Crystal, Symmetry, Case, Method, Remark, Result, experiment
hexagonal WMo₂Se₂Te₄, #187, "arsenic-on-tellurium substitution (site 2 of 2), 1 of 16 replaced", HSE06, "doubtful: a hybrid seldom loses a moment, so this one has probably kept a false state from its start", calculated widest gap in the density of states around E_F 0.717 eV; calculated highest occupied to lowest unoccupied eigenvalue gap 0.000 eV; M_tot per cell 0.000 μ_B; maximum local spin moment 0.000 μ_B, -
orthorhombic Y₄S₃O₄, #38, -, HSE06, -, calculated widest gap in the density of states around E_F 3.078 eV; calculated highest occupied to lowest unoccupied eigenvalue gap 3.078 eV, -
triclinic CdHg₂Zn₂Te₅, #1, "aluminum-on-zinc substitution (site 2 of 2), 1 of 6 replaced", r2SCAN, -, calculated widest gap in the density of states around E_F 0.393 eV; calculated highest occupied to lowest unoccupied eigenvalue gap 0.000 eV, -
α-cristobalite GeO2, P41212, "Pd substituting for Ge, 1 in 8", HSE06, -, calculated widest gap in the density of states around E_F 2.029 eV; calculated highest occupied to lowest unoccupied eigenvalue gap 2.029 eV; M_tot per cell 2 μ_B; maximum local spin moment 0.751 μ_B, "undoped GeO2 (rutile, P42/mnm): band gap = 4.68 eV (10 K, optical absorption)"
BeH2O2, P212121, -, MGGAC, -, calculated widest gap in the density of states around E_F 6.535 eV; calculated highest occupied to lowest unoccupied eigenvalue gap 6.535 eV, -
monoclinic Lu₂Ge₂O₇, #12, "sulfur-on-oxygen substitution (site 3 of 3), 1 of 21 replaced", HSE06, -, calculated widest gap in the density of states around E_F 4.599 eV; calculated highest occupied to lowest unoccupied eigenvalue gap 4.599 eV, -
triclinic Mg₈O₂AsS₅, #1, near pair, AM05, -, calculated widest gap in the density of states around E_F 1.354 eV; calculated highest occupied to lowest unoccupied eigenvalue gap 1.354 eV, -
orthorhombic Ga₈P₇As, #42, -, PBEsol, -, calculated widest gap in the density of states around E_F 1.394 eV; calculated highest occupied to lowest unoccupied eigenvalue gap 1.394 eV, -
trigonal Hf₃Zr₂SSe₉, #156, -, optB88-vdW, -, calculated widest gap in the density of states around E_F 0.380 eV; calculated highest occupied to lowest unoccupied eigenvalue gap 0.380 eV, -
O1-NiO₂, #164, "cadmium-on-nickel substitution, 11.1% Cd-doped", HSE06+D3(BJ), -, calculated widest gap in the density of states around E_F 0.857 eV; calculated highest occupied to lowest unoccupied eigenvalue gap 0.857 eV; M_tot per cell 2 μ_B; maximum local spin moment 0.332 μ_B, -
monoclinic Mg₆PSe₅, #8, near pair, r2SCAN, -, calculated widest gap in the density of states around E_F 1.946 eV; calculated highest occupied to lowest unoccupied eigenvalue gap 1.946 eV, -
FrRbCu2Te2, Cm, "Mn substituting for Cu (site 1 of 2), 1 in 12", DD-r2SCANH, doubtful, calculated widest gap in the density of states around E_F 0.929 eV, -
monoclinic In₅AlP₃Sb₃, #8, "neutral phosphorus antisite on the indium site (site 3 of 5), simulation box of 36 atoms", HISS, "doubtful: the k-mesh, or the interpolation on it, may be too coarse", calculated widest gap in the density of states around E_F 0.908 eV; calculated highest occupied to lowest unoccupied eigenvalue gap 0.908 eV, -
monoclinic SrYCuSe₃, #11, -, TASK, -, calculated widest gap in the density of states around E_F 1.406 eV; calculated highest occupied to lowest unoccupied eigenvalue gap 1.406 eV, -
Cd4STe3, Pmn21, "Hg substituting for Cd (site 3 of 3), 1 in 16", PBEsol, -, calculated widest gap in the density of states around E_F 0.585 eV; calculated highest occupied to lowest unoccupied eigenvalue gap 0.585 eV, -
LiNbO3-type ZnTiO₃, -, -, r2SCAN+rVV10, -, calculated widest gap in the density of states around E_F 3.182 eV; calculated highest occupied to lowest unoccupied eigenvalue gap 3.182 eV, ZnTiO3 (R-3): band gap = 3.1 eV
monoclinic Zn₃PBrI₂, #6, "neutral iodine vacancy (2-fold site), simulation box of 28 atoms", r2SCANh, -, calculated widest gap in the density of states around E_F 1.257 eV; calculated highest occupied to lowest unoccupied eigenvalue gap 1.146 eV; M_tot per cell 1 μ_B; maximum local spin moment 0.246 μ_B, -
InAl3N4, P21, -, DD-PBE0, -, calculated widest gap in the density of states around E_F 4.192 eV; calculated highest occupied to lowest unoccupied eigenvalue gap 4.192 eV, -
tetragonal Cd₂HgZnTe₄, #111, "neutral cadmium antisite on the mercury site, simulation box of 32 atoms", HSE06, -, calculated widest gap in the density of states around E_F 1.258 eV; calculated highest occupied to lowest unoccupied eigenvalue gap 1.258 eV, -
rock-salt ZnO, -, "vanadium-on-zinc substitution, 6.25% V-doped", r2SCANh, -, calculated widest gap in the density of states around E_F 2.177 eV; M_tot per cell 2.997 μ_B; maximum local spin moment 2.573 μ_B, undoped ZnO (P63mc): band gap = 3.4 eV
rhombohedral Al₅P₄Sb, #160, "selenium-on-phosphorus substitution (site 1 of 4), 1 of 12 replaced", HSE06, -, calculated widest gap in the density of states around E_F 0.580 eV; calculated highest occupied to lowest unoccupied eigenvalue gap 0.000 eV, -
monoclinic MgCd₆HgTe₈, #6, "phosphorus-on-tellurium substitution (site 7 of 8), 1 of 16 replaced", r2SCAN+rVV10, -, calculated widest gap in the density of states around E_F 0.952 eV; calculated highest occupied to lowest unoccupied eigenvalue gap 0.000 eV, -
trigonal Ba₃Hf₂ZrO₉, #164, "neutral barium vacancy (site 2 of 2), simulation box of 45 atoms", HSE06, -, calculated widest gap in the density of states around E_F 4.817 eV; calculated highest occupied to lowest unoccupied eigenvalue gap 0.000 eV; M_tot per cell 1.999 μ_B; maximum local spin moment 0.112 μ_B, -
orthorhombic La₂SnO₅, #55, "phosphorus-on-oxygen substitution (next to 4 La), 1 of 20 replaced", r2SCAN0, -, calculated widest gap in the density of states around E_F 2.749 eV; calculated highest occupied to lowest unoccupied eigenvalue gap 2.749 eV; M_tot per cell 1 μ_B; maximum local spin moment 0.555 μ_B, -
monoclinic Na₂GeHfSe₄, #10, "neutral germanium antisite on the hafnium site, simulation box of 32 atoms", HSE06, -, calculated widest gap in the density of states around E_F 1.541 eV; calculated highest occupied to lowest unoccupied eigenvalue gap 0.000 eV, -
trigonal ScGeSb₃Te₇, #156, "zinc-on-antimony substitution (site 3 of 3), 1 of 9 replaced", r2SCAN+rVV10, "doubtful: the moment doesn't fit the electron count, so bands are partly filled on this k-mesh", calculated widest gap in the density of states around E_F 0.486 eV; calculated highest occupied to lowest unoccupied eigenvalue gap 0.000 eV, -
3R-CuInO₂, -, "gold-on-indium substitution, 1 of 7 replaced", HSE06, -, calculated widest gap in the density of states around E_F 1.331 eV; calculated highest occupied to lowest unoccupied eigenvalue gap 1.331 eV; M_tot per cell 2 μ_B; maximum local spin moment 0.815 μ_B, -
Cd2Sn3ZnO6, Cm, "neutral Cd vacancy (4-fold site), 24-atom cell", HSE06+D3(BJ), -, calculated widest gap in the density of states around E_F 0.903 eV; calculated highest occupied to lowest unoccupied eigenvalue gap 0.903 eV, -
CdSnO3, R3c, -, LDA, -, calculated widest gap in the density of states around E_F 0.668 eV; calculated highest occupied to lowest unoccupied eigenvalue gap 0.668 eV, CdSnO3 (Pnma): optical gap = 3.0 eV (at an unstated temperature)
cubic K₂LaO₆I, #225, "neutral native iodine interstitial, simulation box of 40 atoms", HSE06, -, calculated widest gap in the density of states around E_F 3.143 eV; calculated highest occupied to lowest unoccupied eigenvalue gap 0.000 eV, -
Bi2O2Se, I4/mmm, "In substituting for Bi, 25% In", PBEsol, -, calculated widest gap in the density of states around E_F 1.059 eV; calculated highest occupied to lowest unoccupied eigenvalue gap 1.059 eV, -
cubic Ra₂ScSbO₆, #225, -, DD-RSH-CAM, -, calculated widest gap in the density of states around E_F 6.537 eV; calculated highest occupied to lowest unoccupied eigenvalue gap 6.537 eV, -